YScAl2O6 [R32]; GW (G0W0@PBE); calculated band gap 6.38 eV
AlAs, (110) film, about 14 Å thick, with Sb for the outermost As; DFT (PBEsol); ionization energy 4.74 eV
Cs₂SiSe₃ [C2/m]; PBE+D3(BJ) (remark: doubtful: it includes the strain energy of another functional's geometry); formation energy -1.01 eV/atom
ordered Mg₀.₅Zn₀.₅S₀.₇₅Se₀.₂₅ [P3m1], phosphorus incorporated on the selenium sublattice, 1 in 4; HSEsol; calculated widest gap near the Fermi level 2.489 eV; calculated gap between filled and empty levels 0.000 eV
NaPb [P4/mmm], (110)-oriented surface, 9.5 Å film; DFT (PBEsol); surface energy 0.36 J/m2
Ga3NAs2 [P3m1], (11-20) surface, 7.4 Å film; DFT (PBE); ionization energy 5.01 eV
ordered Sn₀.₃₇₅Si₀.₆₂₅ [P-43m]; DFT (PBEsol); lattice constant a 5.847 Å
cubic GaAs, (110)-oriented surface, 22.0 Å film; revPBE; ionization energy 4.79 eV; vs experiment: ionisation energy 5.4 eV (single crystal, (110) face, cleaved surface, photoelectric yield spectra)
OsSb2 [Pnnm], Nb substituting for Os, 1 in 8; DFT (PBEsol) (remark: doubtful: the moment doesn't fit the electron count, so bands are partly filled on this k-mesh); net spin moment of the cell 0.852 μB; largest spin moment on one atom 0.391 μB
HfSi₄C₅ [I-4], (100)-oriented surface, 10.6 Å film; r2SCAN meta-GGA; ionization energy 5.19 eV
SrH₄O₃ [Pmc2₁]; revPBE+D3(BJ); mean electron effective mass 0.49 m_e
GeC3 [P-4m2]; HSE06@PBE; calculated band gap 2.27 eV
alpha-Sn; DFT (PBE) (remark: doubtful); density of states within about 0.2 eV of the Fermi level 0.065 states/eV per atom
Ga3Al2AsSb4 [Cm]; DFT (PBEsol); lattice constant a 14.16 Å; lattice constant b 4.282 Å; lattice constant c 10.45 Å; density 4.970 g/cm³; mean distance to the nearest neighbour 2.579 Å; β of the conventional cell 119.6 °
brookite TiO2 [Pbca]; DFT (PBE); volume 11.0 Å³/atom; vs experiment: volume 10.72 Å³/atom (diffraction)
Ga₃As₂Sb [Imm2], (010)-oriented surface, 18.5 Å film; revTPSS (remark: doubtful: it includes the strain energy of another functional's geometry); surface energy 0.61 J/m2
WMoSe4 [Pmma], sheet, 3 layers; optB86b-vdW; calculated smallest direct gap 1.212 eV; vs experiment: bulk WMoSe4 (alloy, P63/mmc): smallest direct gap 1.6 eV (80 K, reflectance)
Ti₂MoSi₆ [C222], (001)-oriented surface, 13.0 Å film; DFT (PBEsol); density of states within about 0.2 eV of the Fermi level 0.610 states/eV per atom
NbWMo₂S₈ [P1], neutral sulfur vacancy (site 3 of 8), 24-atom cell; r²SCAN+D3(BJ); mean outward shift of the defect site's first shell of neighbours -0.024 Å; largest shift of a host atom 0.037 Å
Pb₂SnTiO₆ [R3m], neutral tin antisite on the lead site (site 1 of 2), 30-atom cell; DFT (PBEsol); mean outward shift of the defect site's first shell of neighbours -0.046 Å; largest shift of a host atom 0.061 Å
Sr₂AgAuP₂ [P-6m2], neutral silver vacancy, 24-atom cell; DFT (PBE); density of states within about 0.4 eV of the Fermi level 0.136 states/eV per atom
K₂NaCl₃ [P-3m1], neutral sodium vacancy, under -1.2% of biaxial strain in the (0001) plane ({111} on the underlying cubic axes), 24-atom cell; HSE06 hybrid DFT; calculated widest gap near the Fermi level 6.114 eV; calculated gap between filled and empty levels 0.000 eV; net spin moment of the cell 1 μB; largest spin moment on one atom 0.125 μB
Au₃In₂Sb [C2/m], (010)-oriented surface, 7.9 Å film; DFT (PBE) (remark: doubtful); density of states within about 0.2 eV of the Fermi level 0.438 states/eV per atom
Ag₂Ni₃Sn₂ [Cm], (010)-oriented surface, 8.0 Å film; DFT (PBEsol); density of states within about 0.2 eV of the Fermi level 0.644 states/eV per atom
ordered Ta₀.₅Nb₀.₅N [P-3m1]; DFT (PBE); calculated band gap 0.00 eV
bcc Fe [Im-3m], (110) surface, 5.9 Å film; DFT (PBE) (remark: doubtful: it includes the strain energy of another functional's geometry); surface energy 2.54 J/m2; vs experiment: Fe (Im-3m): mean surface energy 2.1 J/m² (generally measured just below the melting point)
Nb₂WMo₂ [C2/m], (110)-oriented surface, 8.5 Å film; DFT-LDA; surface energy 3.39 J/m2
ordered WS₀.₅Se₁.₅ [P-3m1], neutral tungsten antisite on the selenium site (site 1 of 3), 36-atom cell, from the pure elements; MACE-MPA-0 (machine-learned potential) (remark: doubtful: it includes the strain energy of another functional's geometry); formation energy 4.63 eV
ordered Hf₀.₅Ti₂.₅CrN₄ [I4/mmm]; SCAN (remark: not the ground state; doubtful: it includes the strain energy of another functional's geometry); formation energy -1.59 eV/atom
SiSn [R3m]; DFT (PBE) (remark: doubtful); density of states within about 0.4 eV of the Fermi level 0.111 states/eV per atom
WGe2 [I4/mmm], (001) surface, 4.1 Å film; r2SCAN meta-GGA (remark: doubtful: it includes the strain energy of another functional's geometry); surface energy 1.58 J/m2
ordered Zr₀.₅Ti₀.₅H [Pmmm], tungsten incorporated on the titanium sublattice, 1 in 8; r2SCAN meta-GGA; substitution energy 1.56 eV